theta-alumina, -4.5% biaxial strain in the (001) plane; DFT-LDA; volume: 8.7 Å³/atom [measured: unstrained Al2O3 (C2/m): volume 9.37 Å³/atom (diffraction)]
Lu₂FeIn₃ [P6₃/mmc]; GGA-PBE; maximum atom-resolved spin moment: 2.350 μ_B